DFT results

At the hybrid DFT (HSE06) level, Ta2NbC2 [R-3m] shows an elastic stiffness constant C33 of 540.7 GPa, an elastic stiffness constant C44 of 183.8 GPa, a Poisson's ratio νH in the Hill approximation of 0.231, a polycrystalline P-wave velocity of 6.580 km/s, a transverse sound velocity vt of the polycrystalline aggregate of 3.890 km/s and a Debye temperature from elastic constants of 550.5 K.
At the HSEsol level, GaZnCa [P6_3/mmc] shows a density of states within about 0.2 eV of the Fermi energy of 0.362 states/eV per atom, a shear modulus (VRH average) of 40.21 GPa, a Hill Young's modulus EH of 94.67 GPa, an elastic stiffness constant C11 of 143.7 GPa, an elastic stiffness constant C12 of 21.04 GPa and an elastic stiffness constant C13 of 29.96 GPa.
At the DFT (PBEsol) level, Ga2Cd3 [P-3m1] (in the Ag3Ga2 lattice) shows a minimum optical phonon frequency ω_min at the Γ point (imaginary modes negative) of 55.65 cm⁻¹.
At the DFT (PBEsol) level, RbBiIn2I6 [R3] shows a computed bandgap energy of 1.3 eV.
According to SevenNet-l3i5 (machine-learned potential), SnZn2AuNa [I4mm] (in the SrAuZn2Sn lattice) has a minimum optical phonon frequency ω_min at the Γ point (imaginary modes negative) of -27.03 cm⁻¹.
According to HISS, BeK2Cs2As2 [R-3m] has a V/N of 39 Å^3/atom.
At the Tersoff (force field) level, Si7Ge [P-43m] shows a V/N of 20 Å^3/atom.
According to DFT (PBEsol), SnAlO3 [P-31m] has a bulk modulus B0 of 109 GPa.
At the r²SCAN+D3(BJ) level, Bi2Cu2O2SSe [P4mm] ([001] axis strained uniaxially by +2.4%) (remark: doubtful) shows a minimum optical phonon frequency ω_min at the Γ point (imaginary modes negative) of 47.05 cm⁻¹.
According to hybrid DFT (HSE06), SnHfZn2O6 [R3] has a formation enthalpy of -2.1 eV per atom.
At the DFT (r2SCAN) level, RuFe2Nb9 [C2/m] (+1% (001) biaxial strain) (remark: without LO-TO splitting) shows a highest optical phonon frequency at Γ of 265 cm⁻¹.
According to evGW0@PBEsol, AlB2N3 [Cmc2_1] (at 4 gigapascals) has a computed bandgap energy of 6.1 eV.
According to GFN1-xTB (tight binding), Al5GaP5As [Cm] (at 1 gigapascals) has a V/N of 21 Å^3/atom.
At the r²SCAN+D3(BJ) level, orthorhombic mercury oxide (+1% (001) biaxial strain) shows a minimum optical phonon frequency ω_min at the Γ point (imaginary modes negative) of 36.86 cm⁻¹.
At the r²SCAN+D3(BJ) level, copper(II) selenite (CuSeO3) [P-1] (at 2 gigapascals) (remark: not the ground state) shows a largest on-site spin moment of 0.672 Bohr magnetons. Experimentally, CuSeO3 (monoclinic, P21/c) at ambient pressure has an ordered moment of 0.46 μB (for Cu, 1.5 K, neutron diffraction).
According to PET-OMat-S (machine-learned potential), CrSrF6 [P312] has a V/N of 16 Å^3/atom. Measurements on CrSrF6 (R-3m) find a volume of 12.52 Å³/atom (diffraction).